Calculated properties

[r2SCAN meta-GGA] GdFeO₃ [#62]: unit cell dimension a = 5.617 angstrom, b lattice parameter = 7.657 angstrom, c-axis length = 5.332 angstrom [measured: a = 5.596, b = 7.656, c = 5.335 Å (powder XRD, on the paper's own axes)]